We ran PBEsol on Ru2RhAl4 in R-3m and found that its average volume per atom is 15 Å³ per atom. We ran LDA on C₇H₄I₂Se in P2₁/m, No. 11 (remark: doubtful: it includes the strain energy of another functional's geometry) and found that its formation energy is 0.2 eV/atom. In the lab, BaTiO3 (P4mm) shows a formation enthalpy of -1660 kJ/mol (298 K, Barin's thermochemical tables). We ran MACE-MPA-0 (machine-learned potential) on tetragonal BaTiO3 in P4mm and found that its formation energy is -3.2 eV/atom. We ran r2SCAN on WCo6 in I4/mmm and found that its formation energy is 0.1 eV/atom.